Calculated properties

Calculations on molybdenum palladium cobalt silicide (MoPd2Co3Si3) (Amm2, #38) with revTPSS yield a calculated band gap of 0.0 eV.
With DFT-PBEsol, we obtain for LuYNi4Si4 (C2/m) (-1.5% biaxial strain in the (001) plane) a DOS within ~0.2 eV of EF of 0.581 states/eV per atom, an E_strain of 6.136 meV/atom and an average of the two in-plane principal stresses (tension taken as positive) of -4.659 GPa.
Calculations on D022 VNi3 with rSCAN yield a DOS within ~0.2 eV of EF of 0.616 states/eV per atom and a Fermi-surface average of vF of 2.917 10⁵ m/s.
With DFT-PBE, we obtain for MgCdZn2O4 (Pm) (+3% biaxial strain in the (100) plane) a calculated band gap of 0.8 eV.
With PET-OMAD-S (machine-learned potential), we obtain for B2 TiCu (Pm-3m) a G_VRH of 19.88 GPa, an E_Hill of 56.75 GPa, an elastic tensor component C11 of 131.3 GPa, an elastic tensor component C12 of 130.3 GPa, an elastic tensor component C44 of 64.06 GPa and a νH of 0.428. When TiCu (amorphous) is measured, the Poisson's ratio is 0.36 (293 K). When TiCu (amorphous) is measured, the Young's modulus is 100 GPa.
Calculations on intermetallic CoFe (Pm-3m, #221) with PET-OMat-S (machine-learned potential) yield an average volume per atom of 11 Å³ per atom. Experiment gives CoFe (Pm-3m) a volume of 11.66 Å³/atom (diffraction).
Calculations on L12 NbRu3 (P = 2.5 GPa) with DFT-PBEsol yield a DOS within ~0.2 eV of EF of 1.077 states/eV per atom and a Fermi-surface average of vF of 5.028 10⁵ m/s.
Calculations on GeSnBr2I2 (R3m) with rev-vdW-DF2 yield a formation energy from the elements of -0.8 eV/atom.
Calculations on AsNbS4 (Cm, #8) with r2SCAN+D3(BJ) yield a density of 3.920 g cm⁻³, a mean NN distance of 2.359 angstrom, a unit-cell parameter a of 12.29 angstrom, a b-axis length of 3.419 angstrom, a c-axis lattice parameter of 6.065 angstrom and an interaxial angle β in the conventional cell of 100.2 deg.
Calculations on Pb3ZrTi2O9 (Cmm2) with SevenNet-0 (machine-learned potential) (remark: without LO-TO splitting) yield a highest-frequency Γ mode without LO–TO splitting of 728 cm^-1.
With PET-OMat-S+D3(BJ) (machine-learned potential), we obtain for indium aluminum oxide (InAlO3) (P63/mmc, #194) an average volume per atom of 11 Å³ per atom.
Calculations on TiO2(B) (C2/m) (+3.6% uniaxial strain along [010]) with DFT-PBE yield an electron effective mass of 2.64 m0. As measured, unstrained TiO2 (anatase, I41/amd) has an electron mass of 1 m_e (approximate).
Calculations on ZnAl2P2I2 (R3m) with DFT (LDA) yield a DOS within ~0.4 eV of EF of 0.302 states/eV per atom.
With HSE06@PBE, we obtain for lanthanum yttrium aluminum oxide (LaYAl2O6) (R32, #155) (+1.2% biaxial strain parallel to (0001)) a calculated band gap of 6.7 eV.
Calculations on rutile GeO2 (P42/mnm, #136) (uniaxial strain ∥ [100]: -1%) with MACE-MPA-0 (machine-learned potential) yield an E_strain of 0.598 meV/atom and an axial stress under uniaxial loading (tensile positive) of -1.971 GPa.
Calculations on GeSi3 (C2/m, #12) (uniaxial strain ∥ [100]: -0.75%) with MACE-MPA-0 (machine-learned potential) yield an average volume per atom of 21 Å³ per atom.
Calculations on barium magnesium phosphide (BaMg2P2) (P-3m1, #164) ((0001) in-plane biaxial strain of +2.25%, no out-of-plane cell relaxation) with DFT-r2SCAN yield a hole effective mass mh* harmonically averaged over directions of 0.370 m0.
With PET-OMat-S (machine-learned potential), we obtain for intermetallic Fe4Ni (I4/mmm, #139) a bulk modulus B of 143 GPa. As measured, Fe0.8Ni0.2 (alloy, ε (hcp), P63/mmc) has a bulk modulus of 171.8 GPa (high-pressure phase, extrapolated to zero pressure, diamond-anvil XRD).
With HSE06@PBE, we obtain for a two-dimensional crystal of SnBiSbTe4 (remark: doubtful) an IP of 5.0 eV.
Calculations on tin tungsten oxide (SnWO5) (I4mm, #107) (P = 5 GPa) with HSE06@PBE yield a calculated lowest direct bandgap of 4.362 eV.
With DFT-PBE, we obtain for intermetallic Pd3In3Sn2 (R3m, #160) (P = 2 GPa) a unit-cell parameter a of 4.516 angstrom, a c-axis lattice parameter of 29.79 angstrom, a density of 8.533 g cm⁻³, a mean NN distance of 2.795 angstrom, a minimum first-shell coordination distance d_min of In of 2.735 angstrom and a first-shell In bond distance (max.) of 3.662 angstrom.
Calculations on GeSi2O6 (C2, #5) (uniaxial strain ∥ [001]: +2%) with DFT-PBEsol yield an electron effective mass of 0.53 m0.
With PET-OMat-S (machine-learned potential), we obtain for intermetallic Fe2PtPd (Pmmm, #47) an average volume per atom of 13 Å³ per atom.
With DFT-PBE, we obtain for rock-salt ScSb (Fm-3m, #225) an average volume per atom of 26 Å³ per atom. Experiment gives ScSb (Fm-3m) a volume of 25.05 Å³/atom (diffraction).